Task: estimate the r2SCAN+D3 result for CdCl2-type nickel diiodide (space group #166).
Answer: lattice parameter a 3.932 Å and cell length c 19.763 Å
Measurements on it find a = 3.895, c = 19.63 Å (CdCl2 type, X-ray diffraction).

Q: What does optB88-vdW give for Nd4InSbS9 (space group P43212)?
A: The lattice parameter a is 10.175 Å and the cell length c is 28.082 Å.
In the lab, it shows a = 10.072, c = 27.829 Å (293 K, diffraction).

Q: What does PBE+U give for monoclinic sodium nickelate?
A: The lattice parameter a is 5.460 Å, the unit-cell parameter b is 2.910 Å, the cell length c is 5.670 Å and the interaxial angle β is 111.26 degrees.
Experiment gives it a = 5.319, b = 2.845, c = 5.583 Å (Rietveld refinement of powder X-ray and neutron diffraction, on the paper's own axes).

Task: estimate the BEEF-vdW result for alpha-iron sesquioxide.
Answer: lattice parameter a 5.056 Å and cell length c 13.951 Å
As measured, Fe2O3 (R-3c) has a = 5.035, c = 13.72 Å (corundum).

Q: What does r2SCAN0 give for monoclinic copper(II) oxide?
A: The lattice parameter a is 4.557 Å, the unit-cell parameter b is 3.519 Å, the cell length c is 5.125 Å and the interaxial angle β is 97.19 degrees.
When CuO (C2/c) is measured, a = 4.695, b = 3.418, c = 5.133 Å (monoclinic (tenorite), 300 K, powder X-ray diffraction, on the paper's own axes).

Q: What does HSE06+D3 give for K3CdB5O10 (space group P21/c)?
A: The lattice parameter a is 7.474 Å, the unit-cell parameter b is 18.750 Å, the cell length c is 8.309 Å and the interaxial angle β is 120.23 degrees.

Q: What does AM05 give for Li2Pt3B (space group #212)?
A: The lattice parameter a is 6.748 Å.
Experiment gives it a = 6.755 Å (diffraction).

Task: estimate the AM05 result for VCl3 (space group R-3) (remark: it relaxed far from the starting structure).
Answer: lattice parameter a 6.155 Å and cell length c 28.111 Å
Measurements on it find a = 6.045, c = 17.45 Å (X-ray diffraction).

Q: What does r²SCAN give for Tl2Te3 (space group Cc)?
A: The lattice parameter a is 12.103 Å, the unit-cell parameter b is 6.841 Å, the cell length c is 10.364 Å and the interaxial angle β is 121.79 degrees.

Task: estimate the PBE0 result for calciotantite (CaTa4O11).
Answer: lattice parameter a 6.213 Å and cell length c 12.270 Å
When it is measured, a = 6.217, c = 12.271 Å (X-ray diffraction).

Q: What does revPBE+D3 give for Ba6BiB3S12 (space group #14)?
A: The lattice parameter a is 12.824 Å, the unit-cell parameter b is 21.001 Å, the cell length c is 8.248 Å and the interaxial angle β is 101.34 degrees.

Task: estimate the PBE+D3 result for cristobalite-type boron orthophosphate (space group #82).
Answer: lattice parameter a 4.357 Å and cell length c 6.691 Å
In the lab, it shows a = 4.342, c = 6.645 Å (tetragonal).